First-principles data

[SevenNet-0 (machine-learned potential)] trigonal TiYO3 in No. 156 (remark: doubtful: it relaxed to a cell whose proportions differ from the given one's by over 8%): elastic stiffness coefficient c11 = 175.9 GPa, elastic stiffness coefficient c12 = 152.9 GPa, elastic stiffness coefficient c13 = 67.38 GPa, elastic stiffness coefficient c33 = 103.3 GPa, elastic stiffness coefficient c44 = 34.44 GPa
[CHGNet 0.3.0 (machine-learned potential)] ScGa in Pm-3m: elastic stiffness coefficient c11 = 68.90 GPa, elastic stiffness coefficient c12 = 70.09 GPa, elastic stiffness coefficient c44 = 9.52 GPa
[SevenNet-0 (machine-learned potential)] cubic K2CuGaCl6 in No. 225: elastic stiffness coefficient c11 = 9.10 GPa, elastic stiffness coefficient c12 = 49.29 GPa, elastic stiffness coefficient c44 = 15.76 GPa
[MACE-MPA-0 (machine-learned potential)] Ag2AuSn in Fm-3m: elastic stiffness coefficient c11 = 59.28 GPa, elastic stiffness coefficient c12 = 79.69 GPa, elastic stiffness coefficient c44 = 26.97 GPa
[PET-OMat-S (machine-learned potential)] trigonal Ce2NAs in No. 156: elastic stiffness coefficient c11 = 53.29 GPa, elastic stiffness coefficient c12 = 28.74 GPa, elastic stiffness coefficient c13 = 46.67 GPa, elastic stiffness coefficient c33 = 129.5 GPa, elastic stiffness coefficient c44 = -36.91 GPa
[SevenNet-l3i5 (machine-learned potential)] tetragonal HfH2: elastic stiffness coefficient c11 = 237.6 GPa, elastic stiffness coefficient c12 = 139.2 GPa, elastic stiffness coefficient c13 = 117.1 GPa, elastic stiffness coefficient c33 = 151.8 GPa, elastic stiffness coefficient c44 = 41.45 GPa
[PET-OMat-S (machine-learned potential)] rhombohedral GaB3N2As2 in No. 160: elastic stiffness coefficient c11 = 109.4 GPa, elastic stiffness coefficient c12 = 285.4 GPa, elastic stiffness coefficient c13 = 54.62 GPa, elastic stiffness coefficient c33 = 399.9 GPa, elastic stiffness coefficient c44 = 95.49 GPa
[SevenNet-0 (machine-learned potential)] rock-salt CrN in No. 225 (remark: not the ground state): elastic stiffness coefficient c11 = 256.6 GPa, elastic stiffness coefficient c12 = 119.2 GPa, elastic stiffness coefficient c44 = -26.60 GPa [experiment: CrN (Fm-3m): C11 = 540 GPa (film, X-ray diffraction strain analysis of a polycrystalline coating)]
[MACE-MPA-0 (machine-learned potential)] rhombohedral PbZnS2 in No. 166: elastic stiffness coefficient c11 = 75.26 GPa, elastic stiffness coefficient c12 = 72.91 GPa, elastic stiffness coefficient c13 = 51.76 GPa, elastic stiffness coefficient c33 = 119.5 GPa, elastic stiffness coefficient c44 = 24.90 GPa
[SevenNet-0 (machine-learned potential)] rhombohedral MgRuPBi in No. 160: elastic stiffness coefficient c11 = 33.86 GPa, elastic stiffness coefficient c12 = 51.15 GPa, elastic stiffness coefficient c13 = 31.98 GPa, elastic stiffness coefficient c33 = 88.12 GPa, elastic stiffness coefficient c44 = -12.29 GPa
[PBEsol] tetragonal HfSi5N8 in No. 82 (remark: doubtful: the cell is unstable against strain in DFT): elastic stiffness coefficient c11 = 136.6 GPa, elastic stiffness coefficient c12 = 401.6 GPa, elastic stiffness coefficient c13 = 184.2 GPa, elastic stiffness coefficient c33 = 256.1 GPa, elastic stiffness coefficient c44 = 117.2 GPa
[LAK] wurtzite InAs in P63mc: elastic stiffness coefficient c11 = 19.98 GPa, elastic stiffness coefficient c12 = 104.5 GPa, elastic stiffness coefficient c13 = 21.16 GPa, elastic stiffness coefficient c33 = 123.6 GPa, elastic stiffness coefficient c44 = 21.06 GPa
[PET-OMat-S (machine-learned potential)] Hf3Sn in Fm-3m (remark: doubtful: the cell is unstable against strain in DFT): elastic stiffness coefficient c11 = 96.08 GPa, elastic stiffness coefficient c12 = 111.7 GPa, elastic stiffness coefficient c44 = 42.33 GPa
[LDA] cubic ZnSe2 in No. 205, on the lattice of CdSe2 (remark: doubtful: a control may not isolate what it is meant to, or may not be quite as described): elastic stiffness coefficient c11 = 18.72 GPa, elastic stiffness coefficient c12 = 33.23 GPa, elastic stiffness coefficient c44 = 31.30 GPa
[PET-OMat-S (machine-learned potential)] tetragonal HfO2 in No. 87: elastic stiffness coefficient c11 = 38.54 GPa, elastic stiffness coefficient c12 = -24.40 GPa, elastic stiffness coefficient c13 = -65.58 GPa, elastic stiffness coefficient c33 = 108.5 GPa, elastic stiffness coefficient c44 = 35.12 GPa
[SevenNet-l3i5 (machine-learned potential)] body-centered cubic Ag: elastic stiffness coefficient c11 = 78.25 GPa, elastic stiffness coefficient c12 = 89.56 GPa, elastic stiffness coefficient c44 = 43.86 GPa
[PET-OMAD-S (machine-learned potential)] cubic In in No. 221, at 1 GPa: elastic stiffness coefficient c11 = 96.15 GPa, elastic stiffness coefficient c12 = 17.31 GPa, elastic stiffness coefficient c44 = -11.58 GPa
[PBEsol] trigonal HgSiCS in No. 156 (remark: doubtful: the cell is unstable against strain in DFT): elastic stiffness coefficient c11 = 199.2 GPa, elastic stiffness coefficient c12 = 66.69 GPa, elastic stiffness coefficient c13 = 66.32 GPa, elastic stiffness coefficient c33 = 330.5 GPa, elastic stiffness coefficient c44 = -16.46 GPa
[CHGNet 0.3.0 (machine-learned potential)] cubic CoPd in No. 221 (remark: doubtful: the cell is unstable against strain in DFT): elastic stiffness coefficient c11 = 169.7 GPa, elastic stiffness coefficient c12 = 175.2 GPa, elastic stiffness coefficient c44 = 53.34 GPa
[PBEsol] rhombohedral double perovskite Ba2BiTaO6 (remark: doubtful: the cell is unstable against strain in DFT): elastic stiffness coefficient c11 = 20.05 GPa, elastic stiffness coefficient c12 = 309.1 GPa, elastic stiffness coefficient c13 = 94.18 GPa, elastic stiffness coefficient c33 = 183.3 GPa, elastic stiffness coefficient c44 = -215.9 GPa
[PET-OMAD-S (machine-learned potential)] AgZnH2 in P4/mmm: elastic stiffness coefficient c11 = 135.9 GPa, elastic stiffness coefficient c12 = 50.67 GPa, elastic stiffness coefficient c13 = 28.16 GPa, elastic stiffness coefficient c33 = 50.23 GPa, elastic stiffness coefficient c44 = -14.00 GPa
[MACE-MPA-0 (machine-learned potential)] hexagonal RbAuTe2 in No. 194: elastic stiffness coefficient c11 = 31.65 GPa, elastic stiffness coefficient c12 = 34.84 GPa, elastic stiffness coefficient c13 = 22.55 GPa, elastic stiffness coefficient c33 = 55.77 GPa, elastic stiffness coefficient c44 = 6.27 GPa
[PBE] rhombohedral ordered Sc0.5Ga0.5N in No. 166, on the lattice of ScInN2: elastic stiffness coefficient c11 = 239.6 GPa, elastic stiffness coefficient c12 = 57.87 GPa, elastic stiffness coefficient c13 = 2.86 GPa, elastic stiffness coefficient c33 = 278.3 GPa, elastic stiffness coefficient c44 = 13.92 GPa
[r2SCAN] Heusler MnFe2Si (remark: not the ground state; doubtful): elastic stiffness coefficient c11 = 148.6 GPa, elastic stiffness coefficient c12 = 154.5 GPa, elastic stiffness coefficient c44 = 149.4 GPa